{"formula": "Mg₄S₂SeTe", "sg": "P4̄m2, no. 115", "xc": "DFT-PBEsol", "hole mass (harmonic mean over directions) [m_e]": 0.677, "shear modulus (Hill average) [GPa]": 14.88, "Young's modulus (Hill average) [GPa]": 40.53, "elastic constant C11 [GPa]": 76.20, "elastic constant C12 [GPa]": 30.31}
{"formula": "Ba₂F₂MgSe₂", "sg": "P4̄m2, no. 115", "xc": "MS0", "remark": "doubtful", "hole mass (harmonic mean over directions) [m_e]": 1.275}
{"formula": "SnZrO3", "sg": "P4mm", "case": "+1% uniaxial strain along [110], other dimensions held", "xc": "DFT-PBEsol", "hole mass (harmonic mean over directions) [m_e]": 0.509}
{"formula": "C4H9PO4Se", "sg": "Pc", "xc": "rVV10", "hole mass (harmonic mean over directions) [m_e]": 1.438}
{"formula": "C6H18N8O6Te2", "sg": "P-1", "xc": "OFR2", "remark": "doubtful", "hole mass (harmonic mean over directions) [m_e]": 5.585}
{"formula": "NaNbO₆W", "sg": "P4̄2₁m, no. 113", "case": "(001) plane strained biaxially by +1%", "xc": "DFT-PBEsol", "hole mass (harmonic mean over directions) [m_e]": 4.334, "energy relative to the unstrained cell [meV/atom]": 1.954, "mean in-plane stress, positive in tension [GPa]": 2.708}
{"formula": "delafossite AlCuO₂", "sg": "R3̄m, no. 166", "case": "+2% [0001] uniaxial strain", "experimental value": "unstrained AlCuO2 (delafossite 3R, R-3m): hole mass = 0.6 m_e (single crystal, in the basal plane, 300 K, ARPES)", "xc": "DFT-r2SCAN", "remark": "doubtful: two programs disagree under PBEsol", "hole mass (harmonic mean over directions) [m_e]": 1.944}
{"formula": "S₇Sn₄Te", "sg": "P3m1, no. 156", "xc": "r²SCAN+D3(BJ)", "hole mass (harmonic mean over directions) [m_e]": 0.521}
{"formula": "N₂Pt", "sg": "Pa3̄, no. 205", "case": "(111) plane strained biaxially by -1%", "xc": "r²SCAN+rVV10", "hole mass (harmonic mean over directions) [m_e]": 0.272, "energy relative to the unstrained cell [meV/atom]": 3.322, "mean in-plane stress, positive in tension [GPa]": -5.622}
{"formula": "CuGaSTe", "sg": "Cc", "xc": "AM05", "hole mass (harmonic mean over directions) [m_e]": 0.227}
{"formula": "CSe2", "sg": "R-3c", "case": "at 1 GPa", "xc": "DFT (LDA)", "hole mass (harmonic mean over directions) [m_e]": 1.232}
{"formula": "I₄Li₂Sn", "sg": "P1, no. 1", "case": "ordered, space group P1, 62% unlike pairs", "xc": "DFT-PBEsol", "hole mass (harmonic mean over directions) [m_e]": 0.836, "energy relative to the C2/m order [meV/atom]": -1.306}
{"formula": "double perovskite Ba₂NbO₆Y", "xc": "DFT (LDA)", "remark": "doubtful", "hole mass (harmonic mean over directions) [m_e]": 1.373}
{"formula": "CdTe₂Zn", "sg": "P4̄m2, no. 115", "case": "+3% [110] uniaxial strain", "xc": "PBEsol+SOC", "hole mass (harmonic mean over directions) [m_e]": 0.080}
{"formula": "CdO₆Sc₂Sn", "sg": "R3, no. 146", "case": "constrained to the MgSc₂SnO₆ lattice", "xc": "DFT-PBEsol", "hole mass (harmonic mean over directions) [m_e]": 1.556, "shear modulus (Hill average) [GPa]": 65.01, "Young's modulus (Hill average) [GPa]": 177.6, "elastic constant C11 [GPa]": 339.5, "elastic constant C12 [GPa]": 215.8}
{"formula": "K2Ga2As3", "sg": "P21/c", "case": "+0.75% uniaxial strain along [100]", "xc": "r²SCAN+SOC", "hole mass (harmonic mean over directions) [m_e]": 0.404}
{"formula": "Cl₂Rb", "sg": "I4/mmm, no. 139", "case": "biaxially strained by +3% in the (110) plane, cell otherwise fixed", "xc": "DFT-HSE06", "remark": "doubtful: two programs disagree under PBEsol", "hole mass (harmonic mean over directions) [m_e]": 2.150}
{"formula": "CuMnO₂", "sg": "P1̄, no. 2", "case": "-2% [100] uniaxial strain", "experimental value": "unstrained CuMnO2 (triclinic, magnetically ordered, P-1): ordered moment = 3.05 μB (powder, for Mn, earlier neutron diffraction)", "xc": "vdW-DF2", "hole mass (harmonic mean over directions) [m_e]": 1.727, "largest spin moment on one atom [μB]": 3.457}
{"formula": "C₃Si₂", "sg": "C2/m, no. 12", "case": "under uniaxial strain of +2% in the [100] direction, other dimensions fixed", "xc": "DFT-r2SCAN", "hole mass (harmonic mean over directions) [m_e]": 0.417, "energy relative to the unstrained cell [meV/atom]": 4.860, "uniaxial stress, positive in tension [GPa]": 7.604}
{"formula": "BeN₄Sc₂Si", "sg": "I4̄2m, no. 121", "case": "constrained to the BeAl₂SiN₄ lattice", "xc": "DFT (LDA)", "hole mass (harmonic mean over directions) [m_e]": 1.312}
{"formula": "AgF₆Rb₂Tl", "sg": "C2/m, no. 12", "xc": "DFT-PBEsol", "remark": "doubtful", "hole mass (harmonic mean over directions) [m_e]": 1.649}
{"formula": "Ca₃MoO₉Y₂", "sg": "P3̄m1, no. 164", "xc": "DFT-PBEsol", "hole mass (harmonic mean over directions) [m_e]": 1.491}
{"formula": "Hf₂S₅SeSn", "sg": "P3m1, no. 156", "case": "(0001) plane strained biaxially by +1.5%", "xc": "rev-vdW-DF2", "hole mass (harmonic mean over directions) [m_e]": 0.320, "energy relative to the unstrained cell [meV/atom]": 4.621, "mean in-plane stress, positive in tension [GPa]": 2.208}
{"formula": "Ag₂BiCl₆K", "sg": "R3̄, no. 148", "xc": "DFT-r2SCAN", "remark": "doubtful", "hole mass (harmonic mean over directions) [m_e]": 4.212}